[r2SCAN+D3(BJ)] GaAgSe₂ (space group Ibam, #72): hole conductivity effective mass (directional harmonic mean) = 0.742 m_0
[MVS] V₂WSe₄Te₂ (space group P3m1, #156), spins ferromagnetic: mean density of states in a window of roughly ±0.2 eV centred on EF = 0.261 states/eV per atom, spin polarization near the Fermi level = -30.09 %, largest on-site spin moment = 1.087 μ_B
[HISS+SOC] RnF₃ (space group P2₁/c, #14), on the lattice of XeF3 (remark: doubtful): hole conductivity effective mass (directional harmonic mean) = 7.716 m_0
[vdW-DF-C09] CoFeLa (space group Imma, #74): net magnetization = 0.9 μ_B/atom
[PBEsol] Ga₂CuZr₆ (space group P-62m, #189): V/N = 20 A^3/atom
[MACE-MPA-0 (machine-learned potential)] Pb3GeO (space group Pm-3m): formation enthalpy = -0.3 eV atom⁻¹
[LDA] Al₃VZr₂ (space group R-3m, #166), no spin: mean density of states in a window of roughly ±0.4 eV centred on EF = 0.913 states/eV per atom, energy difference E − EFM (reference initialized as FM) = 0.00 meV per V atom
[r2SCAN] NaAgTa2N4 (space group P1): hole conductivity effective mass (directional harmonic mean) = 1.360 m_0
[HSE06] InScY₂N₄ (space group Pmm2, #25): V/N = 13 A^3/atom
[HSE06] Ga₃Al₂N₃As₂ (space group C2, #5) (remark: doubtful): CBM effective mass = 0.31 m_0
[PBEsol+DMFT] V₂OH₂F₂ (space group C2/c, #15): largest paramagnetic-state d-shell local moment at long times = 2.001 μ_B, largest instantaneous d-shell magnetic moment = 2.286 μ_B
[LDA+U] anti-CdI2-type Ti₂O: mean density of states in a window of roughly ±0.2 eV centred on EF = 0.359 states/eV per atom, average electron speed at the Fermi level = 3.782 10⁵ m/s
[PBEsol] Sc₄P₃Bi (space group Pm-3m, #221): polycrystalline P-wave velocity = 5.791 km s⁻¹, vt (polycrystal) = 3.365 km s⁻¹, elastic Debye temperature θD = 408.2 K
[r2SCAN] PtPd₂Yb (space group P4/mmm, #123), +0.8% biaxial strain in the (001) plane (remark: doubtful): average electron speed at the Fermi level = 0.704 10⁵ m/s
[r2SCAN] Ti₅Te₄ (space group I4/m, #87) (remark: doubtful: it relaxed to a cell whose proportions differ from the given one's by over 8%): V/N = 27 A^3/atom [experiment: volume = 21.65 Å³/atom (diffraction)]
[optB86b-vdW] Cu₃Au (space group I4/mmm, #139): V/N = 13 A^3/atom [experiment: Cu3Au (Pm-3m): volume = 13.08 Å³/atom (diffraction)]
[PBEsol] U₃As₄ (space group I-43d, #220): mean density of states in a window of roughly ±0.4 eV centred on EF = 2.102 states/eV per atom, spin polarization near the Fermi level = 74.81 %, largest on-site spin moment = 1.716 μ_B [experiment: ordered moment = 1.71 μB (Th3P4 type, for U)]
[HSE06] SnSTe (space group R-3m, #166) (remark: doubtful: it includes the strain energy of another functional's geometry): formation enthalpy = -0.2 eV atom⁻¹
[HSE06] Pd₂PtFe₂Mn (space group P4mm, #99), on the lattice of MnFe2PtNi2: net magnetization = 0.0 μ_B/atom
[HSE06] Al₄NiPtAgRh (space group Pmmm, #47): mean density of states in a window of roughly ±0.2 eV centred on EF = 0.263 states/eV per atom
[rVV10] C₂H₆N₁₀O₂ (space group P-1, #2), +1% biaxial strain in the (001) plane (remark: doubtful): hole conductivity effective mass (directional harmonic mean) = 3.978 m_0
[PBEsol] Al3GaNPAs2 (space group Cm) (remark: doubtful): hole conductivity effective mass (directional harmonic mean) = 0.267 m_0
[GLLB-SC] Rb₂TeCl₄Br₂ (space group I4/mmm, #139), +0.8% uniaxial strain along [110]: calculated minimum vertical band gap = 3.936 eV
[CHGNet 0.3.0 (machine-learned potential)] InPd₆Cr (space group P4/mmm, #123): V/N = 16 A^3/atom